DFT results

crystal  space group  case  method  remark  calculated band gap [eV]  experiment
palmierite-type Ba3Nb2O8  -  -  PBEsol0  -  6.7  -
Ti4PtGa  I422  biaxial ε_∥ = +2.4%, (110) plane  MGGAC  -  0.0  -
Pb2SeTe  R-3m  -  HSEsol  -  0.9  PbSe0.5Te0.5 (alloy, Fm-3m): band gap = 0.3 eV (300 K, optical gap)
In2Au2Sn  P3m1  -  GGA-PBEsol  -  0.0  -
SrMgAl4  P6/mmm  -  r²SCAN  -  0.0  -
K2NiF4-type Sr2SnO4  I4/mmm  -3% [110] uniaxial strain, lateral dimensions fixed  HSE  -  4.8  unstrained Sr2SnO4 (Cmce): optical gap = 4.6 eV (roughly, at an unstated temperature, by optical absorption)
PbMgSe2  Pmmn  +4.5% shear strain between [010] and [100]  mBEEF  -  1.4  -
TaNbVWTe8  Cm  -  PBEsol+DMFT  -  0.0  -
L10 CoPt  P4/mmm  -  GW (G₀W₀@PBEsol)  -  0.0  CoPt (phase not stated): band gap = 0 eV (metallic, no gap)
Rh3Ni3Ru2Al8  P4/mmm  -  HSEsol  -  0.0  -
Li2PdIn  F-43m  -  vdW-DF-cx  -  0.0  -
Cr5Si  Cmmm  under 5 GPa  r²SCAN  doubtful  0.0  -
MgMnSe2  P-4m2  -  TASK  -  2.8  -
Sb2O5  C2/c  -  GGA-PBEsol  -  0.6  Sb2O5 (phase not stated): band gap = 3.0 eV (anodic passive film on the metal)
YCoGe  P6_3/mmc  keeping the UCoGe lattice  HSE  -  0.0  unstrained YCoGe (Pnma): band gap = 0 eV (a metal, no gap)
C6H5FN2O2  P2_1/c  -  DD-r2SCANH  -  5.4  -
PtCoNi2Al4  Amm2  -  HSE  -  0.0  -
KrF3  P21/c  at 0.5 GPa  HSE06+D3(BJ)  -  4.9  -
Hg5S3Se2  Cm  +1.6% uniaxial strain along [010]  DFT-LDA  -  0.0  -
Cs2Hg2Br2I3Cl  Pm  +0.8% uniaxial strain along [001]  evGW0@r2SCAN  -  4.3  -
IrSiP  Pmn2_1  biaxial ε_∥ = +1.5%, (010) plane  mBEEF  -  0.3  -
orthorhombic MoF6  -  -0.75% [001] uniaxial strain  evGW0@r2SCAN  -  8.2  -
Cd4Mg3S2Se5  R3m  biaxial ε_∥ = -1.2%, (11-20) plane  PBEsol+D3  doubtful: the gap is so narrow that the bands may be crossed or inverted  0.0  -
VTa8  I4/mmm  -  HSE03  -  0.0  -
Pb3S2Te  Immm  -  r2SCAN-L  -  0.6  -
Ni3Cd  I4/mmm  -  GGA-PBEsol  -  0.0  -
Ru4Mo3  I4/mmm  keeping the W4Mo3 lattice  r²SCAN  -  0.0  -
Nb2Pt2S6TeSe  Cm  -  HSEsol  -  0.0  -
As4GeS8  F-43m  at 3 GPa  PBE0  -  2.2  -
NbC  P-6m2  +1.6% uniaxial strain along [0001]  GGA-PBEsol  -  0.0  unstrained NbC (NaCl type, Fm-3m): band gap = 0 eV (a metal, no gap)
KNaBeGeCl6  R3  biaxial ε_∥ = -2%, (0001) plane  DD-r2SCANH  -  7.1  -
B2S2O9  C2  under biaxial strain of +1.5% in the (001) plane, other dimensions fixed  r2SCANh  -  8.8  -